{"formula": "Hf2SSe3", "case": "sheet", "xc": "PET-OMAD-S (machine-learned potential)", "formation enthalpy [eV atom⁻¹]": -1.38}
{"formula": "Nb₃CAs", "sg": "Cmcm", "xc": "DFT (r2SCAN)", "DOS near EF (about ±0.2 eV) [states/eV per atom]": 0.502, "VRH shear modulus G [GPa]": 82.98, "Hill-averaged Young's modulus [GPa]": 219.4, "isotropic Poisson ratio (VRH)": 0.322, "longitudinal wave velocity of the polycrystalline aggregate [km/s]": 6.217, "polycrystalline transverse sound velocity [km/s]": 3.186}
{"formula": "MoH₃F₃", "sg": "R3m", "case": "at p = 4 GPa", "xc": "r2SCAN+D3(BJ)", "average electron effective mass [m₀]": 2.88}
{"formula": "C₁₄H₈N₂", "sg": "P2₁", "xc": "rVV10", "remark": "doubtful: two programs disagree under rVV10", "mean atomic volume [Å3/atom]": 10.1, "measured": "volume = 10.79 Å³/atom (173 K, diffraction)"}
{"formula": "Mn₃Co₁₃", "sg": "Cmm2", "xc": "MACE-MPA-0 (machine-learned potential)", "VRH shear modulus G [GPa]": 80.29, "Hill-averaged Young's modulus [GPa]": 192.7, "isotropic Poisson ratio (VRH)": 0.200, "longitudinal wave velocity of the polycrystalline aggregate [km/s]": 4.924, "polycrystalline transverse sound velocity [km/s]": 3.016, "Debye temperature derived from elastic moduli [K]": 446.4}
{"formula": "C₄H₅N₂O₃P", "sg": "P2₁/c", "case": "at p = 3 GPa", "xc": "AK13", "average electron effective mass [m₀]": 3.76}
{"formula": "C₆H₆INO", "sg": "P2₁", "case": "at p = 0.5 GPa", "xc": "RS-DDH", "calculated electronic band gap [eV]": 5.56}
{"formula": "Mg2HgSe2Te", "sg": "Cmc21", "xc": "DFT-PBEsol", "average electron effective mass [m₀]": 0.14}